Experimentally, CdSe (F-43m) has an electron mass of 0.119 m_e (film, doped, 10.5 nm, 4.2 K, cyclotron resonance). rSCAN gives zinc-blende CdSe (No. 216) (uniaxial strain ∥ [001]: -0.8%) a conduction-band effective mass of 0.09 m_0. rev-vdW-DF2 gives cubic ordered Rb₀.₂₅Li₀.₇₅I (No. 221) a conduction-band effective mass of 0.30 m_0. r²SCAN predicts that ScAl2N3 (I-4m2) has a conduction-band effective mass of 0.48 m_0. GGA-PBEsol gives tetragonal InBN₂ (No. 115) a conduction-band effective mass of 0.16 m_0. r2SCAN+rVV10 predicts that trigonal GaBP₂ (No. 156) has a conduction-band effective mass of 0.30 m_0. In experiments on In0.5Ga0.5P (alloy, F-43m), the electron mass is 0.092 m_e (film, optically detected cyclotron resonance). GGA-PBE predicts that trigonal ordered In₀.₅Ga₀.₅P (No. 156) (same cell size and shape as InAlP₂) has a conduction-band effective mass of 0.07 m_0. revPBE+D3(BJ) gives cubic Ca₄S₃O (No. 221) a conduction-band effective mass of 0.43 m_0. r²SCAN predicts that rhombohedral InAlO₃ (No. 160) (under biaxial strain of +2.4% in the (0001) plane, other dimensions fixed) has a conduction-band effective mass of 0.27 m_0.